According to PBEsol, Mn substituting for Ti in cubic TiPtSi (F4̄3m) (dopant: Mn, 12.5%) has a net spin moment of the cell of 3 μB and a largest spin moment on one atom of 3.330 μB.

At the PBEsol level, tetragonal ordered In₀.₅Al₀.₅Sb (P4̄m2) shows a lattice constant a of 4.481 Å, a lattice constant c of 6.340 Å, a density of 5.026 g/cm³, a mean distance to the nearest neighbour of 2.716 Å and a mean distance from Al to its 4 nearest neighbours of 2.687 Å.

According to PBEsol, Au substituting for Ag in tetragonal W₄Ag (I4/mmm) (site fraction 1/5) has a lattice constant a of 3.225 Å, a lattice constant c of 15.37 Å, a mean distance from the doped site to its 14 nearest neighbours of 2.960 Å and a change in volume per atom of 0.076 %.

According to r²SCAN, hexagonal TiN (titanium nitride) (P6₃/mmc) has a density of states within about 0.4 eV of the Fermi level of 0.368 states/eV per atom.

According to PBE, I substituting for Te in antifluorite potassium telluride (site fraction 1/8) (remark: doubtful) has a substitution energy of 0.6 eV.

At the PBE level, the tetragonal BaNbMnAs₂ (100) surface (I4̄m2) (6.0 Å thick film) (remark: doubtful) shows a work function of 3.5 eV.

At the PBE level, the trigonal CoNiAs₂ (112̄0) surface (P3̄m1) (7.2 Å thick film) shows a surface energy of 1.0 J/m2.

According to rSCAN, the monoclinic W₃Ge₂Si₄ (001) surface (C2/m) (9.0 Å thick film) has a work function of 4.2 eV.

At the PBEsol level, orthorhombic Ge₂N₂O (Cmc2₁) shows a volume of 14 Å³/atom. In the lab, Ge2N2O (Cmc21) shows a volume of 13.68 Å³/atom (diffraction).

According to PBE, monoclinic Ga₆P₅As (Pm) has a lattice constant a of 6.792 Å, a lattice constant b of 3.921 Å and a lattice constant c of 9.595 Å.

At the MACE-MPA-0 (machine-learned potential) level, Pb2SSe (R-3m) shows a volume of 29 Å³/atom.

At the PBE+D3(BJ) level, orthorhombic ordered W₀.₅Mo₀.₅Te₂ (Pmn2₁) shows a volume of 25 Å³/atom.

According to GFN1-xTB (tight binding), monoclinic Sn₂Ge₅C (Pm) has a volume of 23 Å³/atom.

According to MACE-MPA-0 (machine-learned potential), the (001) surface of Fe (Fm-3m) (3.4 Å film) has a surface energy of 2.1 J/m2. As measured, Fe (δ, Im-3m) has a mean surface energy of 2.22 J/m² (high temperature, printed temperature unit doubtful).

According to PET-MAD-S 1.6 (machine-learned potential), In3NPAs (P3m1) has a shear modulus (Hill average) of 30.59 GPa, a Young's modulus (Hill average) of 80.71 GPa, an elastic constant C11 of 116.6 GPa, an elastic constant C12 of 50.61 GPa, an elastic constant C13 of 47.00 GPa and an elastic constant C33 of 150.5 GPa.

According to PBE, the hexagonal ordered Hf₀.₅Ti₀.₅N (112̄0) surface (P6̄m2) (4.5 Å thick film) (remark: doubtful: it includes the strain energy of another functional's geometry) has a surface energy of 2.7 J/m2.